* InMg2Rh [Cmcm], +3.6% [001]/[010] shear strain: PBEsol density of states within about 0.2 eV of the Fermi energy 0.430 states/eV per atom, elastic strain energy 3.074 meV per atom, shear stress τ 1.471 GPa
* As2Cs3K2Rb [P3m1]: PBEsol formation energy from the elements -0.31 eV per atom
* Bi5Ir5Ta4 [I-4]: HSE06 theoretical electronic band gap 1.22 eV
* Ni2Si2Zr [I4/mmm], (100) in-plane biaxial strain of -2%: r2SCAN volume 13.3 Å³ per atom [measured: unstrained Ni2Si2Zr (I4/mmm): volume 13.61 Å³/atom (diffraction)]
* LaO8RuSr3Zn [Amm2], (100) in-plane biaxial strain of +0.8%: r2SCAN volume 14.0 Å³ per atom
* AuNiSn [P-62m], -0.8% biaxial strain in the (11-20) plane: PET-OMAD-S (machine-learned potential) volume 16.3 Å³ per atom
* silicon diselenide (SiSe2) [Ibam]: HSE06+D3 theoretical electronic band gap 2.94 eV [measured: SiSe2 (phase not stated): band gap 2.4 eV]
* C6Si2Ta3W [P3m1]: r2SCAN+rVV10 density of states within about 0.4 eV of the Fermi energy 0.350 states/eV per atom
* CaCuO2 [Cmmm]: PBEsol density of states within about 0.2 eV of the Fermi energy 0.271 states/eV per atom, G_Hill 45.91 GPa, Young's modulus E in the Hill approximation 122.9 GPa, isotropic Poisson ratio (VRH) 0.338, longitudinal wave velocity of the polycrystalline aggregate 6.204 km/s, polycrystalline transverse sound velocity 3.067 km/s
* Ir2Rh4Al3Ge3 [Pmmm]: PET-OMat-S (machine-learned potential) B_0 188 GPa
* FeInO8Ta2 [Cm]: HSE06 (remark: doubtful: two programs disagree under PBEsol) theoretical electronic band gap 3.40 eV
* La4P2SbSe [P2/m]: MACE-MPA-0 (machine-learned potential) G_Hill 39.02 GPa, Young's modulus E in the Hill approximation 97.31 GPa, isotropic Poisson ratio (VRH) 0.247, longitudinal wave velocity of the polycrystalline aggregate 4.502 km/s, polycrystalline transverse sound velocity 2.611 km/s, Debye temperature (elastic) 278.6 K
* Fe2NbZr3 [P4/mmm], constrained to the Ti3NbFe2 lattice: SevenNet-0 (machine-learned potential) G_Hill 18.21 GPa, Young's modulus E in the Hill approximation 53.67 GPa, elastic constant C11 409.6 GPa, elastic constant C12 308.4 GPa, elastic constant C13 324.0 GPa, elastic constant C33 344.8 GPa
* Au4BiIn2Sb [Amm2], ε_[010] = +0.8%, uniaxial: PBEsol (remark: doubtful) elastic strain energy 0.262 meV per atom
* InAl2B2As5 [P1], P1 order with 50% unlike pairs: HSE06 formation energy from the elements -0.17 eV per atom
* O6SnV2 [P-31m], collinear AFM, moments changing sign from one (0001) plane to the next: LDA net magnetic moment μ 0.00 μB per atom
* CdCu2Se2SiTe2 [Fmm2], -2.25% equibiaxial strain in (100), other strain components zero: r2SCAN50 theoretical direct gap E_g,dir 3.585 eV
* stannite CuInMn2Se4, ε_[110] = +1%, uniaxial: HSE06 effective mass of electrons 0.20 m₀
* AuCoGa2La [P4/nmm]: HSE06 volume 18.9 Å³ per atom
* Cs2ScTe4Y [P-3m1]: HSE06 elastic constant C33 56.82 GPa, elastic constant C44 18.12 GPa, isotropic Poisson ratio (VRH) 0.254, longitudinal wave velocity of the polycrystalline aggregate 3.232 km/s, polycrystalline transverse sound velocity 1.856 km/s, Debye temperature (elastic) 183.0 K
* Cl6HgNa2Sn [R3]: DD-r2SCANH theoretical direct gap E_g,dir 3.596 eV
* ScY2Ga2N5 [Imm2], on the lattice of ScIn2Ga2N5: PBEsol average nearest-neighbor distance 2.024 angstrom, average of the 4 shortest interatomic distances from the Y site 2.176 angstrom
* IrRbS2 [P-3m1]: r2SCAN+D3(BJ) volume 21.1 Å³ per atom
* CdSe3Te2Zn4 [Cm]: HISS theoretical direct gap E_g,dir 2.088 eV